DFT results

[r²SCAN] cubic BaSrHfNbO6 (No. 216): atomic volume = 13.9 Å³ per atom
[PBE] CO2 (P3121): atomic volume = 7.4 Å³ per atom; vs experiment: CO2 (Pa-3): volume 14.82 Å³/atom (150 K, diffraction)
[GFN1-xTB (tight binding)] orthorhombic ordered Si0.5Ge0.25Sn0.25 (No. 25), +1% biaxial strain parallel to (001): atomic volume = 24.9 Å³ per atom
[PBEsol] trigonal Cu2InAlO4 (No. 164), +3% biaxial strain parallel to (10-10): atomic volume = 12.1 Å³ per atom
[MACE-MPA-0 (machine-learned potential)] rhombohedral In3B2PSb4 (No. 160): atomic volume = 26.6 Å³ per atom
[PBEsol] orthorhombic Zr2NbCN2 (No. 44): atomic volume = 11.6 Å³ per atom
[MACE-MPA-0+D3(BJ) (machine-learned potential)] Ti2N2ClBr (Pmm2): atomic volume = 17.3 Å³ per atom
[PBEsol] trigonal ordered MnS0.5Se0.5 (No. 156) (remark: not the ground state): atomic volume = 22.9 Å³ per atom
[MACE-MPA-0 (machine-learned potential)] tetragonal LaAuAl3 (No. 107), pressure: 1.5 GPa: atomic volume = 20.6 Å³ per atom
[LDA] MgAgB2 (P-6m2), at 6 GPa: atomic volume = 11.7 Å³ per atom
[LDA] Li3OCl (Pm-3m): atomic volume = 10.9 Å³ per atom
[PBE] monoclinic ordered Si0.5Ge0.5 (No. 11), +2% biaxial strain parallel to (001): atomic volume = 22.8 Å³ per atom